According to r²SCAN, PdGe2 (Pnnm) has a shear modulus of 47 GPa and a Young's modulus of 125 GPa.
According to GGA-PBEsol, Cs2Th3Te6 (C2/m, monoclinic) has a phonon-limited resistivity at 300 K along the best direction of 181.12 μΩ cm, a ratio of the highest to the lowest resistivity by direction of 9.03, a phonon-limited resistivity at 77 K by Ziman's formula of 62.08 μΩ cm, a rise of the phonon-limited resistivity with temperature at 300 K of 0.337 % per K, a Drude lifetime of the electrons at 300 K of 4.0 fs and a plasma energy in PBEsol of 2.17 eV.
According to r²SCAN, HoPtIn (P-62m, hexagonal) has a density of 12.34 g/cm³, an energy above competing phases of -66 meV/atom and a states at Fermi level of 0.78 per eV per atom.
At the HSE level, eulytite (Bi4Si3O12) shows a theoretical band gap of 5.35 eV. Experiment gives it an optical gap of 4.35 eV (single crystal, transmission cut-off wavelength).
According to r2SCAN+U, MgNi3B4O10 (P1, triclinic) has a volume of 9.4 Å³/atom.
At the r²SCAN level, the Hf2RuAl3(21-30) surface (P63/mmc, hexagonal) shows a work function of 3.99 eV.
At the DD-RSH-CAM level, Ca3Ti2O7 (Cmc21, orthorhombic) shows a theoretical band gap of 5.29 eV. Experiment gives it a band gap of 3.94 eV (single crystal, 300 K, optical absorption).
According to r²SCAN, the eta-Fe2C(1 0 1) surface has a surface energy of 1.66 J/m2.